Simulation summary

formula & space group & system & method & remark & average volume per atom [Å³/atom] & observed \\
\hline
LaZn3C2 & P6/mmm & - & DFT-PBE & - & 14.0 & - \\
ordered GaAs$_{0.75}$P$_{0.25}$ & Cm & ε$_{biax}$ = -3% in the (001) plane & r2SCAN+D3(BJ) & - & 21.1 & - \\
TeZn & - & - & PBE+D3(BJ) & - & 29.0 & volume 28.22 Å³/atom (diffraction) \\
AlAs$_3$Ga$_2$ & P3m1 & uniaxially strained by +1% along [11$\bar{2}$0] & GFN1-xTB (tight binding) & - & 23.3 & - \\
Ba-122 (As$_2$BaFe$_2$) & - & - & DFT-PBE & doubtful & 19.9 & volume 20.43 Å³/atom (293 K, diffraction) \\
Cu$_2$In$_2$S$_3$Se & C2 & ε$_{biax}$ = -0.5% in the (001) plane & PBE+D3 & - & 21.8 & - \\
Mg2SSe & R3m & - & DFT-PBE & - & 24.9 & - \\
AgMgAuSn & F-43m & at 1.5 GPa & DFT-PBEsol & - & 18.6 & - \\
HfNb$_2$O$_9$Sr$_3$ & Cmmm & at 2 GPa & DFT (LDA) & - & 12.8 & - \\
BaO$_6$SnSrZr & F$\bar{4}$3m & ε$_{biax}$ = -2% in the (001) plane & PET-MAD-S 1.6 (machine-learned potential) & - & 13.7 & - \\
body-centered cubic Mg & - & - & MEAM (force field) & - & 22.8 & Mg (P63/mmc): volume 23.79 Å³/atom (diffraction) \\
ordered MoS$_{0.25}$Se$_{1.75}$ & Pm & ε$_{biax}$ = +1.5% in the (001) plane & rev-vdW-DF2 & - & 20.6 & - \\
MoS$_2$Se$_2$W & P3m1 & - & PBE+D3(BJ) & - & 18.5 & - \\
ordered Ta$_{0.5}$Nb$_{0.5}$N & P3m1 & - & DFT-PBE & - & 13.2 & - \\
AuLa & Cmcm & - & DFT-PBEsol & - & 26.6 & - \\
Fe$_3$Mn$_2$Ni$_3$Pt$_4$ & Amm2 & - & DFT-PBE & - & 13.4 & - \\